Calculated properties

[r²SCAN] CsEu2F7 [C2/m]: electric field gradient V_zz at Cs = -8.10 ×10²¹ V/m², asymmetry parameter of the electric field gradient at Cs = 0.59, abs(C_Q) for Cs = 0.672 MHz, highest zero-field quadrupole resonance frequency of the Cs nuclei = 0.139 MHz
[r²SCAN] Co2CuIrSc4 [R-3m]: site-averaged Co spin moment (incl. induced contributions) = 0.82 μB
[r2SCAN + spin-orbit coupling] Fe6GeV [P4/mmm]: anisotropy constant K = -0.29 MJ/m³, magnetic anisotropy energy (MAE) = -0.025 meV per magnetic atom
[G0W0 from r2SCAN] Cu2O5S2Sc2Sr3 [I4/mmm], single point on the r2SCAN geometry: theoretical energy gap = 3.33 eV [experimental value: band gap = 3.1 eV]
[r²SCAN] CrPd2Pt [P4/mmm]: asymmetry parameter of the electric field gradient at Pt = 0.00
[r²SCAN] K2Cu2NpS4 [C2/m]: occupation n_3p per K atom = 6.0, centroid of the occupied K 3p PDOS (E_VBM = 0) = -14.45 eV, occupation n_3d per Cu atom = 9.7, centroid of the occupied Cu 3d PDOS (E_VBM = 0) = -2.19 eV, occupation n_6d per Np atom = 2.4, occupation n_5f per Np atom = 4.0
[r2SCAN + spin-orbit coupling] Al2FeMo [P4/mmm]: anisotropy constant K = 0.41 MJ/m³, magnetic anisotropy energy (MAE) = 0.14 meV per magnetic atom
[r2SCAN + spin-orbit coupling] CrPd2Se6 [C2/m]: orbital magnetic moment of chromium with spins along [1 0 −0.12] = -0.001 μB, μ_orb of Cr (spins ∥ b) = -0.019 μB